Simulation summary

Within PET-OMAD-S (machine-learned potential), rock salt scandium monobismuthide (space group Fm-3m) is found to have a volume of 26 Å³ per atom.
Within PBEsol, rock salt titanium(IV) carbide (+0.8% isotropic strain within the (001) plane) is found to have a volume of 10 Å³ per atom. When unstrained TiC (Fm-3m) is measured, the volume is 10.13 Å³/atom (diffraction).
LaCu2Si2 (space group I4/mmm) was studied in CHGNet 0.3.0 (machine-learned potential), where its volume equals 17 Å³ per atom.
NaCl-type silver monoiodide was studied in GFN1-xTB (tight binding), where its volume equals 29 Å³ per atom. Measurements on AgI (P6mm) find a volume of 34.45 Å³/atom (diffraction).